lanthana (La2O3) in Pbcn, #60 by r2SCAN+D3(BJ)+SOC => volume 17 Å³/atom; vs experiment: La2O3 (Ia-3): volume = 18.62 Å³/atom (diffraction)
Ti4CoIrAl4 in P-1, #2 by optB86b-vdW => net moment 0.1 μB/atom